We ran DFT-PBE on MgGeSn₂N₄ [C2, monoclinic] (+3% [001]/[010] shear strain) and found that its electron effective mass m* is 0.46 m0. We ran DFT-PBEsol on Hg₂SSe [R-3m, rhombohedral] (cell parameters taken from Pb₂SSe) and found that its electronic DOS in a window of about ±0.2 eV centered on the Fermi energy is 0.557 states/eV per atom, its mean Fermi speed is 4.329 10⁵ m/s, its elastic stiffness c33 is 39.91 GPa and its elastic stiffness c44 is 2.70 GPa. When VWN₂ [Pmm2, orthorhombic] is calculated with DFT-r2SCAN, the volume is 9.4 Å3/atom. When WMoS₃Te [P3m1, trigonal] (+2.25% [1-100]/[0001] shear strain) is calculated with PBE+D3(BJ), the average distance from each atom to its closest neighbor is 2.460 Å, the minimum distance from Mo to its nearest neighbors is 2.396 Å and the maximum first-shell bond length around molybdenum is 2.703 Å. We ran DFT-HSE06 on Sn₂S₃Se [P2/m, monoclinic] and found that its calculated band gap is 1.71 eV. We ran MACE-MPA-0 (machine-learned potential) on MgLu₂O₄ [I4/mmm, tetragonal] and found that its min. optical phonon freq. at Γ (imag. as negative) is -134.5 cm^-1. When V₄P₂O [P-6m2, hexagonal] is calculated with PET-OMat-S (machine-learned potential), the volume is 14.5 Å3/atom. When Rb₂ZnNiCl₆ [P-3m1, trigonal] is calculated with DFT-PBEsol, the max. atomic spin moment m_s is 1.417 μ_B. When ilmenite CoTiO₃ is calculated with DFT-r2SCAN, the max. atomic spin moment m_s is 2.538 μ_B. In the lab, it shows an ordered moment of 3.08 μB (for Co, at 1.5 K, by neutron diffraction, on a powder). We ran PET-OMat-S+D3(BJ) (machine-learned potential) on C₃Si₃N₈ [R3, rhombohedral] and found that its Hill-averaged shear modulus G_H is 124.8 GPa, its isotropic Young's modulus in the Voigt–Reuss–Hill (VRH) scheme is 315.9 GPa, its elastic stiffness c11 is 511.6 GPa, its elastic stiffness c12 is 157.8 GPa, its elastic stiffness c13 is 149.9 GPa and its elastic stiffness c33 is 233.3 GPa. We ran DFT-PBE on InAlPAs [R3m] and found that its calculated smallest direct gap is 0.813 eV. When Sc₃AlN₄ [Cmmm, orthorhombic] (uniaxially strained by +2% along [001], zero transverse strain) is calculated with CHGNet 0.3.0 (machine-learned potential), the strain energy is 3.800 meV per atom and the uniaxial stress σ (positive in tension) is 5.700 GPa. When hcp Cu ((0001)-plane biaxial strain: -1.6%) is calculated with SevenNet-0 (machine-learned potential) (remark: without LO-TO splitting), the maximum zone-center phonon frequency (no LO-TO splitting) is 235 cm^-1. When WTiO₄ [Pnc2, orthorhombic] (-2.4% axial strain in the [100] direction) is calculated with DFT-PBE, the volume is 10.8 Å3/atom. We ran DFT-PBE on ferrite (Fe) and found that its magnetic moment is 2.17 μB per atom. In the lab, it shows a saturation moment per atom of 2.2 μB (bcc, 0 K). We ran DFT-r2SCAN on a free-standing 2D crystal of GeS (ε_biax = +1.2% in plane) and found that its E_vac − E_VBM is 5.37 eV.